Simulation summary

Within optPBE-vdW, ordered Sn0.125Si0.875 [R3, rhombohedral] ((0001) plane strained biaxially by +1.5%) is found to have a volume of 20.7 Å³ per atom.
Within r²SCAN+D3(BJ), ordered In0.5Ga0.5S0.5Se0.5 [R3m, rhombohedral] is found to have a volume of 25.2 Å³ per atom.
W3Fe5 [P4/mmm, tetragonal] (at 4.5 GPa) was studied in EAM (force field), where its volume equals 12.8 Å³ per atom.
Fe3Ga [Immm, orthorhombic] (uniaxial strain ε = +1% along [010]) was studied in HSE06, where its volume equals 13.0 Å³ per atom. In experiments on unstrained Fe3Ga (Pm-3m), the volume is 12.67 Å³/atom (diffraction).
ordered CuIn0.5Ga0.5Te2 [I-4, tetragonal] (at 8 GPa) was studied in HSEsol, where its volume equals 25.1 Å³ per atom.
Within LDA, CaNiAuSi2 [I-4m2] is found to have a volume of 16.3 Å³ per atom.
In2Al4P3Sb3 [P3m1, trigonal] ((11-20) plane strained biaxially by -1%) was studied in PBEsol, where its volume equals 25.9 Å³ per atom.
Zr2Sn [I4/mmm, tetragonal] was studied in HISS, where its volume equals 22.2 Å³ per atom.